formula & space group & case & method & remark & result & measured \\
\hline
BaCd₂O₃ & Pmmn & - & DD-r2SCANH with spin-orbit coupling & - & DD-r²SCANH E_g(min. direct) − E_g(fundamental) 0.73 eV & - \\
Pd13B2 & P-1 & (-212) surface & RPBE & - & work function Φ 4.8 eV & - \\
Ba₂InGaO₅ & Imma & - & hybrid DFT (HSE06) & - & theoretical E_g 2.9 eV & - \\
Zn15BeO16 & Cm & - & DFT (LDA) & - & bulk modulus 164 GPa & - \\
hcp Tc & P63/mmc & - & r2SCAN+rVV10 & - & bulk modulus 326 GPa & bulk modulus = 281 GPa \\
SbSe₂ & C2/m & atoms: as cut & G0W0 from r2SCAN & - & theoretical E_g^G₀W₀ 1.02 eV & - \\
Bi₂Se₃ & C2/m & - & r2SCAN+rVV10 & - & formation energy per atom -0.4 eV per atom & Bi2Se3 (R-3m): formation enthalpy = -33.5 kcal/mol (298 K, high-temperature calorimetry) \\
TaRhGe (012) & Pnma & - & DFT (r2SCAN) & - & surface energy γ 2.2 J/m^2 & - \\
Y₅Sn₄ & Cmce & - & DFT (r2SCAN) & another defect is cheaper & lowest energy change on exchanging the positions of two dissimilar atoms 4.39 eV & - \\
Hf₂TiO₆ & Pbcn & - & hybrid DFT (HSE06) & - & theoretical E_g (direct) 5.18 eV; theoretical electronic band gap E_g with SOC included 5.17 eV; crystal density 8.09 g/cm3; E_hull (compound itself excluded from the hull) 26 meV atom⁻¹ & - \\
Y₄BS₃ & Cmmm & - & r2SCAN+rVV10 & - & modulus of rigidity (G) 65 GPa; Young modulus 159 GPa & - \\
Ta2NbRu & Fm-3m & (111) surface & DFT (r2SCAN) & - & surface energy γ 3.1 J/m^2 & - \\
PbIF & P4/nmm & - & the RPA on parting layers (on PBEsol's orbitals, with r2SCAN+rVV10's spacing and relaxation) & - & RPA exfoliation energy 13.0 meV Å⁻² & - \\
LaNiP & P6₃/mmc & - & hybrid DFT (HSE06) & - & theoretical E_g 0.0 eV & - \\
LuNbC₂ & R3̄m & - & DFT (r2SCAN) & - & theoretical E_g 0.0 eV & - \\
HoMgIn & P6̄2m & - & DFT (r2SCAN) & - & formation energy per atom -0.5 eV per atom & - \\
Zr5CuSb3 & P63/mcm & (10-10) surface & RPA, on RPBE's structures & - & RPA adsorption energy of CO -1.94 eV & - \\
BiSnO₂Br & Cmcm & - & r2SCAN+rVV10 & - & surface energy weighted by Wulff facet area fractions 0.52 J/m^2; percentage of total facet area from the dominant form in the equilibrium morphology 25 %; equilibrium morphology flatness 1.02; elongation of the Wulff shape 1.24; equilibrium morphology sphericity 0.96; formation energy of a 5 nm nanoparticle -1.245 eV per atom & - \\
Ca₂Mg₂As₂O & I4/mmm & - & hybrid DFT (HSE06) & - & magnetic moment 0.0 μ_B/atom & - \\
Zr5CuBi3 & P63/mcm & - & DFT (r2SCAN) & - & crystal density 9.66 g/cm3; E_hull (compound itself excluded from the hull) -67 meV atom⁻¹; E_coh 4.84 eV per atom; Fermi-level density of states 0.50 per eV per atom & - \\
GaSiO3 & P-31m & - & DFT (r2SCAN) & - & modulus of rigidity (G) 80 GPa; Young modulus 205 GPa & - \\
Pd₃P₂S₈ & P3̄m1 & - & HSE06+D3 & - & atomic volume 22 Å^3/atom & volume = 22.54 Å³/atom (diffraction) \\
ordered In₀.₅Al₀.₅Bi & P4̄m2 & - & r2SCAN+rVV10 & - & formation energy per atom 0.0 eV per atom & - \\
FeB-type YNi & Pnma & - & DFT (r2SCAN) & another defect is cheaper & lowest energy change on exchanging the positions of two dissimilar atoms 4.22 eV & - \\
AlTiN₂ & R3̄m & neutral vacancy on the Al sublattice, under aluminum-rich conditions & DFT (r2SCAN) & - & formation enthalpy 1.9 eV & - \\
Cu₈ZnBe₁₅Ga₈Te₃₂ & P4̄ & - & HSEsol & - & theoretical E_g 1.6 eV & - \\
LiHoS₂ & R3̄m & - & r2SCAN+rVV10 & - & lowest energy change on exchanging the positions of two dissimilar atoms 0.72 eV & - \\
D019 Fe₃Ga & P6₃/mmc & - & DFT (r2SCAN) & - & atomic volume 12 Å^3/atom & Fe3Ga (Pm-3m): volume = 12.45 Å³/atom (diffraction) \\
sarcopside-type Ni₃(PO₄)₂ & P2₁/c & - & r2SCAN+U & - & formation energy per atom -2.0 eV per atom & - \\
ordered AgTe₀.₅S₁.₅ & Cc & - & DFT (r2SCAN) & - & high-frequency dielectric constant ε_∞ (r2SCAN) 7.88 & - \\
Heusler LiIrGa₂ (221) & - & - & DFT (r2SCAN) & - & work function Φ 3.9 eV & - \\
Y₂PtZn₁₆ & R3m & - & r2SCAN+rVV10 & - & magnetic moment 0.0 μ_B/atom & - \\